DFT results

NiSi (space group Pmmn) (+2.4% biaxial strain in the (001) plane) was studied in GGA-PBE, where its atomic volume equals 12.1 Å³ per atom. In experiments on unstrained NiSi (Pnma), the volume is 12.10 Å³/atom (diffraction).